Simulation summary

crystal, space group, case, method, remark, result, experiment
MoN, P63/mmc, -, PBEsol, -, "near-Fermi-level density of states (DOS, window half-width ≈ 0.4 eV) 0.447 states/eV per atom", -
orthorhombic GeSe, -, "free-standing 2D crystal, layer count 3", r2SCAN, -, electron affinity χ 3.62 eV, GeSe (Pnma): electron affinity = 4.27 eV (ionisation energy less the band gap)
Fe2Pt8CoNi5, I-42m, -, PBE, -, net magnetization 0.81 μ_B/atom, -
Y2InGaO6, R3, -, PBEsol, -, bulk modulus K 162 GPa, -
(010)-oriented beta-Ag2Te surface, P21/c, 8.8 Å slab, r2SCAN+D4, -, calculated lowest direct band-gap energy E_dir 0.391 eV, -
(110)-oriented zinc-blende BeTe surface, -, 13.9 Å slab, HSE06@PBE, -, ionization energy 5.57 eV, -
(110)-oriented Mg2Si surface, Fm-3m, 11.2 Å slab, r2SCAN, -, mean NN distance 2.703 Å; slab thickness between the outermost nuclei 9.025 Å; minimum distance between any two atoms 2.665 Å, -
(11-20)-oriented ordered Ge0.25Si0.75 surface, P3m1, 3.9 Å thick hydrogen-passivated film, PBE0@PBE, -, ionization energy 6.36 eV, -
(11-20)-oriented Al2InAs3 surface, P3m1, 8.3 Å slab, PBE, -, surface formation energy 0.56 J m-2, -
MgMoO4, Cmcm, -, r2SCAN, doubtful: it includes the strain energy of another functional's geometry, formation energy per atom -2.54 eV atom⁻¹, MgMoO4 (C2/m): formation enthalpy = -329.9 kcal/mol (298 K)
(10-10)-oriented alpha-HgS surface, -, 8.3 Å slab, PBEsol, -, electron affinity χ 4.53 eV, -
Ta4Si3C, Pm-3m, -, PBEsol, doubtful: it includes the strain energy of another functional's geometry, formation energy per atom 0.09 eV atom⁻¹, -
TiLaSi2, Pmc21, "point defect Nb_Ti, doped with 12.5% niobium", PBEsol, -, "near-Fermi-level density of states (DOS, window half-width ≈ 0.4 eV) 0.724 states/eV per atom", -
(11-20)-oriented InBNP surface, P3m1, 5.1 Å slab, PW91, -, ionization energy 4.95 eV, -
Zr3C2, R-3c, -, PBEsol, -, formation energy per atom -0.69 eV atom⁻¹, -
ScInSi2O7, C2, "neutral Sc interstitial, 33-atom cell, from the pure elements", LDA, doubtful: it includes the strain energy of another functional's geometry, formation energy E_f 0.55 eV, -